We ran r²SCAN on Cu2ZnGeS3Te (P1) (P1 order with 42% unlike pairs) (remark: doubtful: the gap is so narrow that the bands may be inverted) and found that its conduction-band effective mass is 0.16 mₑ.
We ran WC on Sc8Ru6CoRh (Cmmm) ([010] axis strained uniaxially by +4.5%) and found that its electronic density of states near the Fermi level (within about 0.4 eV) is 0.859 states/eV per atom.
We ran r²SCAN on SrCaGe4O10 (P1) and found that its calculated Eg is 3.2 eV.
When SnHg3S4 (P-43m) (biaxial ε∥ = +1%, (001) plane) is calculated with GGA-PBEsol (remark: doubtful: the gap is so narrow that the bands may be inverted), the conduction-band effective mass is 0.29 mₑ.
We ran G0W0+BSE on AlGaNb2O8 (Cm) (+1% strain along the [001] axis, no transverse cell relaxation) and found that its binding energy Eb of the lowest-energy direct exciton is 1.063 eV, its lowest dipole-allowed exciton energy is 4.958 eV and its index of refraction at 589 nm (excitons included) is 2.070.
We ran mTASK on C3H7NO2 (P-1) (at 1 GPa) and found that its conduction-band effective mass is 4.68 mₑ.
When Ba3Zn2Sn4 (C2/m) (+2% biaxial strain in the (001) plane, other dimensions held) is calculated with HSE06, the calculated Eg is 0.0 eV.
When SeO3 (Cmcm) (P = 2 GPa) is calculated with rev-vdW-DF2, the atomic volume is 17 Å³/atom. In experiments on SeO3 (P-421c) at ambient pressure, the volume is 15.32 Å³/atom (diffraction).
We ran BLYP on HfTiRhAg3 (P4mm) and found that its electronic density of states near the Fermi level (within about 0.2 eV) is 0.863 states/eV per atom and its maximum local spin moment is 0.000 Bohr magnetons.
We ran SevenNet-0 (machine-learned potential) on Al5GaPBi2Sb3 (Cm) (remark: without LO-TO splitting) and found that its highest phonon wavenumber at q = 0 (without LO–TO splitting) is 359 cm-1.
We ran r2SCAN+rVV10 on Ba2CrNbO6 (Fm-3m) ([111] axis strained uniaxially by -0.8%) (remark: not the ground state) and found that its maximum local spin moment is 2.751 Bohr magnetons.
When Pt5NiGe3 (Amm2) (P = 3 GPa) is calculated with GGA-PBEsol, the electronic density of states near the Fermi level (within about 0.2 eV) is 0.265 states/eV per atom.